First-principles data

tetragonal CoTc8 (No. 139) / r²SCAN / net moment: 0.00 μB/atom
monoclinic Ni5O6 (No. 12) / r²SCAN / shear modulus: 86 GPa / Young's modulus: 220 GPa
orthorhombic Ag2GeS3 (No. 36) / HSE06 / calculated band gap: 1.65 eV; vs lab value: band gap 2.04 eV (powder, UV-vis diffuse reflectance)
Sc4Sb3S (Cmmm), (010) surface / r2SCAN+rVV10 / surface energy: 0.72 J/m2
CuIn5Te8 (C2), (110) surface / r2SCAN+rVV10 (remark: may be polar) / surface energy: 0.55 J/m2
monoclinic AgPtBa6 (No. 5), (001) slab / r²SCAN / surface energy: 0.22 J/m2
monoclinic AlSrSiN3 (No. 4), (001) slab / r²SCAN / surface energy: 1.45 J/m2
CaGaAlSe4 (I-4) / r2SCAN+rVV10 / calculated band gap: 3.08 eV
pilsenite (Bi4Te3) (No. 166), (10-14) slab / r2SCAN+rVV10 / surface energy: 0.50 J/m2
rhombohedral GeAs3Se6 (No. 146) / rev-vdW-DF2 / net moment: 0.00 μB/atom
monoclinic Al3AuY3 (No. 12) / GGA-PBEsol / volume: 22.8 Å³/atom
Tl2Cu2ZrTe4 (C222) / r2SCAN+rVV10 / net moment: 0.00 μB/atom
Ga2AlN3 (Cmc21) / HSE06 / calculated least direct gap: 4.04 eV; vs lab value: Ga2AlN3 (alloy, P63mc): band gap 4.09 eV (film, photoluminescence peak)
monoclinic sodium manganese orthosilicate (Na2MnSiO4) (No. 7) / r²SCAN / net moment: 0.00 μB/atom
cubic Cd7MgTe8 (No. 216) / HSEsol / static permittivity: 9.6
Ti5NbC5 (Cm) / r²SCAN / calculated band gap: 0.00 eV
orthorhombic Ga4RhLa (No. 51) / r2SCAN+rVV10 / volume: 18.7 Å³/atom
YCo9Si2 (I41/amd) / r²SCAN / shear modulus: 61 GPa / Young's modulus: 162 GPa
rhombohedral GaCdSbTe (No. 160) / r²SCAN / electron-phonon coupling λ with 0.1 holes per atom in r2SCAN: 0.31 / logarithmic mean energy of the phonons that couple with 0.1 holes per atom in r2SCAN: 8.8 meV / superconducting temperature by anisotropic theory with 0.1 holes per atom in r2SCAN: 0.0 K / superconducting temperature with 0.1 holes per atom in r2SCAN: 0.0 K
magnesium aluminium oxide spinel (No. 227) / HSE06 / calculated band gap: 7.23 eV
CaC6 (R-3m) / r²SCAN / density: 2.58 g/cm³ / energy above competing phases: 35 meV/atom / cohesive energy: 6.89 eV/atom / states at Fermi level: 0.20 per eV per atom
tetragonal AlIn5Hf4 (No. 83), (120) slab / r²SCAN / work function: 4.12 eV
orthorhombic Fe2Sc3Si3 (No. 63) / GGA-PBEsol / energy of formation: -0.82 eV/atom
monoclinic Sc2Dy3S7 (No. 12) / r²SCAN / energy of formation: -2.33 eV/atom
B2 ZnRh / r²SCAN / density: 10.48 g/cm³ / energy above competing phases: -41 meV/atom / cohesive energy: 3.87 eV/atom / states at Fermi level: 0.47 per eV per atom
Rb4Hf5O12 (P-3m1) / r²SCAN / volume: 14.7 Å³/atom
monoclinic NiAg2F6 (No. 14), (10-3) slab / r²SCAN / work function: 7.04 eV
tetragonal cobalt(II) niobate (CoNb2O6) (No. 136) / r²SCAN / energy of formation: -2.52 eV/atom
orthorhombic CuSm2RbSe4 (No. 63) / HSE06 / density: 5.75 g/cm³ / energy above competing phases: -23 meV/atom
Bi2(SO4)3 (C2/c) / r²SCAN / share of the positive part of the expansion at 300 K that modes with a negative Grüneisen parameter cancel, by r2SCAN: 4 % / highest thermal expansion in any direction at 300 K by r2SCAN: 27.3 10⁻⁶/K / lowest thermal expansion in any direction at 300 K by r2SCAN: 2.8 10⁻⁶/K / thermal expansion along the least expanding axis at 300 K by r2SCAN: 2.8 10⁻⁶/K
orthorhombic CuBiTe2 (No. 62), (001) slab / r²SCAN / surface energy: 0.14 J/m2
tetragonal Ga4GeSb2Se (No. 82), temperature: 300 / r2SCAN+rVV10 / lattice thermal conductivity along c at 300 K by the Boltzmann equation in r2SCAN: 9.47 W/(m K)